Calculated properties

Compound & Symmetry & System & Method & Computed band gap [eV] & measured \\
\hline
α-TiBr$_3$ & - & - & HISS & 3.56 & - \\
α-TeO$_2$ & P4$_1$2$_1$2 & +2.4% uniaxial strain along [100], other dimensions held & HSE12s+SOC & 4.13 & unstrained TeO2 (P43212): band gap 3.69 eV (powder, 295 K, diffuse reflectance) \\
GeSe$_2$ & Pa$\bar{3}$ & - & DFT (r2SCAN) & 0.00 & GeSe2 (amorphous): optical gap 2.18 eV (298 K, Tauc gap) \\
CuPS3 & P42/mnm & +2.4% uniaxial strain along [001] & DFT (r2SCAN) & 1.35 & unstrained CuPS3 (P42/mnm): band gap 2.2 eV (298 K, UV-vis diffuse reflectance) \\
RuB2 & Pmmn & -1% biaxial strain in the (100) plane & DFT (PBEsol) & 0.00 & unstrained RuB2 (Pmmn): band gap 0 eV (a metal, no gap) \\
VAg$_2$PO$_6$ & C2/m & +2% biaxial strain in the (010) plane & DD-r²SCANH & 4.08 & - \\
TaZr$_5$C$_2$N$_4$ & P$\bar{6}$m2 & - & r²SCAN+SOC & 0.00 & - \\
HgCd$_5$S$_4$Te$_2$ & P1 & - & r²SCAN+SOC & 0.63 & - \\
In2Ga2AlN5 & I-4m2 & - & DFT (LDA) & 0.87 & - \\
Ni$_2$TiLa & Amm2 & on the lattice of LaScNi2 & hybrid DFT (HSE06) & 0.00 & - \\
Ga$_4$NAs$_2$P & I$\bar{4}$2m & - & DD-RSH-CAM+SOC & 0.82 & - \\
Cd3ZnS3Te & P3m1 & +3% biaxial strain in the (0001) plane, other dimensions held & DFT (LDA) & 0.00 & - \\
Pd$_2$VTiSi$_4$ & P4/mmm & - & LDA (VWN) & 0.00 & - \\
GaB$_2$As$_3$ & I$\bar{4}$m2 & - & hybrid DFT (HSE06) & 1.20 & - \\
Nb2C & P-3m1 & -3.6% uniaxial strain along [0001] & WC & 0.00 & unstrained NbC0.5 (alloy, orthorhombic): band gap 0 eV (a metal, no gap) \\
LiBaBO3 & C2/m & - & DD-r²SCANH+SOC & 7.59 & - \\
Tl2WCl6 & Fm-3m & - & DFT (r2SCAN) & 0.00 & - \\
SnGaHf$_4$N$_2$ & P$\bar{6}$m2 & - & r²SCAN+SOC & 0.00 & - \\
SnCs$_2$Br$_2$Cl$_2$I$_2$ & Fmmm & - & DFT (LDA) & 0.81 & - \\
Ni$_2$RuW & I4/mmm & - & hybrid DFT (HSE06) & 0.00 & - \\
AlCd$_2$LiSe$_4$ & I$\bar{4}$ & at 2 GPa & WC & 1.68 & - \\
ordered Zr$_{0.5}$Ti$_{0.5}$GeO$_4$ & Immm & - & DD-r²SCANH & 3.85 & - \\
Zn2SnTe2Se2 & P2 & at 6 GPa & hybrid DFT (HSE06) & 0.49 & - \\
GeSc4STe6 & P-3m1 & - & hybrid DFT (HSE06) & 0.59 & - \\